formula; symmetry; theory; remark; formation energy per atom [eV per atom]; experiment
monoclinic Rb2NaAgTi2O6; C2; LDA; doubtful: it includes the strain energy of another functional's geometry; -2.4; -
Ga2NAs; R3m; PBEsol; -; -0.1; -
α-CdSO4; Pmn21; MACE-MPA-0 (machine-learned potential); -; -1.5; formation enthalpy = -933.2 kJ/mol (powder, standard thermochemical table)
trigonal Ti3CN2; P-3m1; optB88-vdW; doubtful: it includes the strain energy of another functional's geometry; -1.7; -
hexagonal Li3N; P6/mmm; PBE+D3; doubtful: it includes the strain energy of another functional's geometry; -0.5; formation enthalpy = -0.428 eV/atom (298 K)
cubic Sr2LaIn; Fm-3m; r2SCAN+rVV10; doubtful: it includes the strain energy of another functional's geometry; 0.0; -
monoclinic Na2PdF4; P21/c; r²SCAN; -; -2.3; -
tetragonal YGaO3; I4/mcm; PBEsol; -; -2.7; -
D022 VNi3; -; PET-OMat-S (machine-learned potential); -; -0.2; -
monoclinic Hf6CoNi3Si6; Cm; SevenNet-l3i5 (machine-learned potential); -; -0.9; -
C54 TiSi2; -; PBE; doubtful: it includes the strain energy of another functional's geometry; -0.5; formation enthalpy = -42.9 kcal/mol (298 K)
orthorhombic Pb2SnSeTe2; Imm2; revTPSS; doubtful: it includes the strain energy of another functional's geometry; -0.4; -
monoclinic Ga3Se2S; Cm; PET-OMat-S+D3(BJ) (machine-learned potential); -; -0.6; -
trigonal ordered Si0.25Ge0.75O2; P3; WC; doubtful: it includes the strain energy of another functional's geometry; -1.9; -
rhombohedral ordered Mg0.2Zn0.8O; R3m; MACE-MPA-0+D3(BJ) (machine-learned potential); -; -1.8; -
monoclinic ordered Al1.25In0.75NP; Cm; PBE+D3(BJ); doubtful: it includes the strain energy of another functional's geometry; -0.4; -
La3BiAl4O12; Im-3m; r²SCAN; -; -3.3; -
tetragonal Au4NI; I-4m2; PET-MAD-S 1.6 (machine-learned potential); -; 0.6; -
ReW2MoTe8; Pm; PET-OMat-S (machine-learned potential); doubtful: it includes the strain energy of another functional's geometry; -0.1; -
LuVSe4; I41/amd; SevenNet-0 (machine-learned potential); -; -0.9; -
monoclinic ScCu3In2O6; C2/m; r2SCAN+D3(BJ)-ATM; -; -1.7; -
monoclinic SnPt4Se10; C2/m; LDA; doubtful: it includes the strain energy of another functional's geometry; -0.3; -
trigonal MgZn2O3; P31m; LDA; doubtful: it includes the strain energy of another functional's geometry; -2.1; -
Hg2SeTe; P3m1; PBEsol; doubtful: it includes the strain energy of another functional's geometry; -0.1; -